Calculated properties

Q: What does PBEsol give for AuAg in No. 6 (shear strain of +1.5% between the [010] and [001] directions)?
A: The mean nearest-neighbor separation is 2.846 Å, the shortest Ag nearest-neighbour distance is 2.836 Å and the distance from silver to the furthest atom in its first coordination sphere is 2.928 Å.

Q: What does PBE give for InGaAsSb in Pmm2 (on the lattice of InAlAsSb)?
A: The mean nearest-neighbor separation is 2.621 Å and the average Ga-site bond length (4 nearest neighbors) is 2.618 Å.

Task: estimate the LDA result for h-BN (-2.4% equibiaxial strain in (0001)) (remark: doubtful).
Answer: hole eff. mass (directional harmonic avg.) 0.870 m_0

Task: estimate the PBEsol result for CaPbHf2O6 in No. 123 (remark: doubtful).
Answer: electron band mass 0.47 m_0

Q: What does LDA give for ScNi3 in No. 221 (constrained to the ScPt3 lattice)?
A: The N(E) within ~0.2 eV of E_F is 1.482 states/eV per atom, the mean Fermi velocity ⟨v_F⟩ is 1.676 10⁵ m/s, the spin polarization near E_F is -18.86 % and the largest local spin magnetic moment μ_spin is 0.098 μB.

Q: What does vdW-DF-C09 give for Sr2ZrPbO6 in No. 83 (remark: doubtful: it includes the strain energy of another functional's geometry)?
A: The heat of formation is -2.75 eV atom⁻¹.

Q: What does PBE+D3(BJ) give for InBi in No. 129?
A: The lowest zone-center optical phonon frequency (negative if imaginary) is 51.41 cm-1.

Task: estimate the r²SCAN result for Sc4Al3N7 in No. 12.
Answer: heat of formation -1.78 eV atom⁻¹

Task: estimate the PBEsol result for HfPtS2Se2 in No. 6 (shear strain of +4.5% between the [010] and [100] directions).
Answer: hole eff. mass (directional harmonic avg.) 0.572 m_0

Task: estimate the PET-OMAD-S (machine-learned potential) result for Y2BiO2 in No. 139 (-0.75% equibiaxial strain in (001)).
Answer: V/N 19.4 Å^3/atom

Task: estimate the PBEsol result for LuAgAs4O12 in No. 2.
Answer: heat of formation -1.38 eV atom⁻¹

Q: What does PBE+rVV10L give for AuAlAsCl in No. 156 (remark: doubtful)?
A: The mean Fermi velocity ⟨v_F⟩ is 4.262 10⁵ m/s.

Q: What does PBE give for α-cristobalite GeO2?
A: The V/N is 15.7 Å^3/atom.
In experiments on GeO2 (P42/mnm), the volume is 9.21 Å³/atom (diffraction).

Q: What does PBE give for LuBiAl2O6 in No. 225 (at 6 gigapascals)?
A: The V/N is 10.2 Å^3/atom.

Q: What does PW91 give for HfMoN2 in No. 164?
A: The N(E) within ~0.2 eV of E_F is 0.269 states/eV per atom and the mean Fermi velocity ⟨v_F⟩ is 3.892 10⁵ m/s.

Task: estimate the PBE+D3(BJ) result for BiTe in P-3m1 (-1.5% biaxial strain in the (0001) plane).
Answer: computed bandgap energy 0.00 eV

Q: What does PBE give for Y4MnFe2B6 in No. 166?
A: The heat of formation is -0.42 eV atom⁻¹.

Q: What does PBEsol give for HfWFe2 in No. 47 (constrained to the HfWRu2 lattice)?
A: The N(E) within ~0.2 eV of E_F is 1.017 states/eV per atom, the mean Fermi velocity ⟨v_F⟩ is 2.651 10⁵ m/s, the spin polarization near E_F is 37.21 % and the largest local spin magnetic moment μ_spin is 1.369 μB.

Task: estimate the SevenNet-0 (machine-learned potential) result for SrSb2Ta2O9 in No. 139 (at 4 gigapascals).
Answer: V/N 12.8 Å^3/atom

Task: estimate the PBEsol result for Fe2OSe in R-3m (remark: not the ground state).
Answer: computed bandgap energy 0.00 eV

Q: What does PBE+D3 give for InPS4 in I-4 (at 4 GPa)?
A: The computed E_g^dir is 2.427 eV.
As measured, InPS4 (I-4) at ambient pressure has a band gap of 3.44 eV.

Task: estimate the PET-OMAD-S+D3(BJ) (machine-learned potential) result for Ca3Zn6As3BiP2 in P31m (+1.6% uniaxial strain along [11-20]).
Answer: V/N 19.9 Å^3/atom

Task: estimate the PBEsol result for VTaC2 in R-3m.
Answer: V/N 9.9 Å^3/atom

Task: estimate the PBE result for GeSiO4 in No. 14.
Answer: V/N 8.9 Å^3/atom

Task: estimate the PBE result for Zr3Fe4Si4 in Immm.
Answer: net spin moment 0.00 μB per atom

Task: estimate the PBEsol result for Zn4Te3S in No. 215 (-1.6% equibiaxial strain in (001)).
Answer: hole eff. mass (directional harmonic avg.) 0.202 m_0, E_strained − E_unstrained 3.376 meV atom⁻¹ and average in-plane stress (tensile positive) -1.205 GPa

Task: estimate the MACE-MPA-0 (machine-learned potential) result for ZrHfO4 in P4/mmm (at 5 GPa) (remark: without LO-TO splitting).
Answer: highest phonon wavenumber at q = 0 (without LO–TO splitting) 678 cm-1

Task: estimate the LDA result for PbZnTe2 in R-3m (remark: doubtful: it includes the strain energy of another functional's geometry).
Answer: heat of formation -0.22 eV atom⁻¹

Task: estimate the HSE06 result for YAl5N6 in No. 164.
Answer: computed E_g^dir 2.273 eV

Q: What does LAK give for Sr2ZrTiO6 in No. 124 (remark: doubtful)?
A: The hole eff. mass (directional harmonic avg.) is 2.304 m_0.

Task: estimate the PBEsol result for Co3NiSiSn in No. 156.
Answer: N(E) within ~0.2 eV of E_F 1.035 states/eV per atom, spin polarization near E_F -32.21 % and largest local spin magnetic moment μ_spin 0.631 μB

Q: What does PBEsol give for YInGa2O6 in No. 164 (+3% equibiaxial strain in (0001))?
A: The (0001) out-of-plane strain is -3.326 %.